Within PW91, a (001)-oriented slab of Co (~12 Å thick, outermost Co replaced by Ni) is found to have a net magnetization of 1.36 μ_B/atom. A two-dimensional crystal of ordered MoS1.5Te0.5 (space group Cm, monoclinic) (2L) was studied in rev-vdW-DF2, where its computed bandgap equals 0.34 eV. Within rVV10, a sheet of SnGeBi4Te8 (space group C2/m) (1 layer) is found to have a conduction band minimum below the vacuum level of 4.50 eV. Sc2B2S5O (space group C2, monoclinic) was studied in PBE, where its ΔEf equals -1.35 eV atom⁻¹. Within PBE, InGa2N3 (space group Cm) is found to have an average distance from Ga to its 4 nearest neighbors of 1.995 angstrom. Within PBEsol, TiO2(B) is found to have a V/N of 11.8 A^3/atom. Measurements on TiO2 (P42/mnm) find a volume of 10.39 Å³/atom (300 K, diffraction). NiCoSi2 (space group Pmn2_1, orthorhombic) was studied in vdW-DF-C09, where its DOS near EF (about ±0.2 eV) equals 0.356 states/eV per atom. the thortveitite-type Cu2P2O7(110) surface (10.4 Å slab) was studied in PBE, where its conduction band minimum below the vacuum level equals 6.56 eV. Within PBE, the Mo(110) surface (space group Im-3m, cubic) (13.4 Å slab) is found to have a specific surface energy of 2.88 J/m^2. When Mo (bcc, Im-3m) is measured, the mean surface energy is 2.2 J/m². A fluorine dopant on an oxygen site (F_{O}) (4-fold site) in V2Mn2O7 (space group C2/m, monoclinic) (substituted fraction x = 1/21) was studied in PBEsol, where its unit-cell parameter a equals 6.247 angstrom, its unit-cell parameter b equals 8.675 angstrom, its unit cell dimension c equals 5.042 angstrom, its average distance from the dopant site to its nearest neighbor equals 1.924 angstrom and its change in average atomic volume equals 1.458 %. Within LDA, the MnP-type NiGe(100) surface (10.8 Å slab) (remark: doubtful: it includes the strain energy of another functional's geometry) is found to have a specific surface energy of 2.24 J/m^2. Within LAK, SnVNb2O8 (space group Imm2, orthorhombic) is found to have a DOS near EF (about ±0.4 eV) of 0.271 states/eV per atom, a spin polarization ratio near the Fermi energy of 64.08 % and a largest single-site spin moment (m_max) of 2.227 μB. Within WC, the (10-10) surface of wurtzite MgS (space group P63mc) (10.5 Å film) (remark: doubtful: it includes the strain energy of another functional's geometry) is found to have a specific surface energy of 0.65 J/m^2. the MoGeSi(110) surface (space group I4mm, tetragonal) (11.6 Å slab) was studied in PBE, where its nearest-neighbor distance averaged over all atoms equals 2.584 angstrom, its separation of the film's two opposite outermost atomic planes equals 9.494 angstrom and its minimum atomic pair distance r_min equals 2.514 angstrom. Within HSE06, the (100) surface of InGaAlSb3 (space group Imm2) (6.7 Å film) is found to have a computed bandgap of 0.43 eV. Within WC, a two-dimensional crystal of ordered GaSe0.5S0.5 is found to have a conduction band minimum below the vacuum level of 3.94 eV.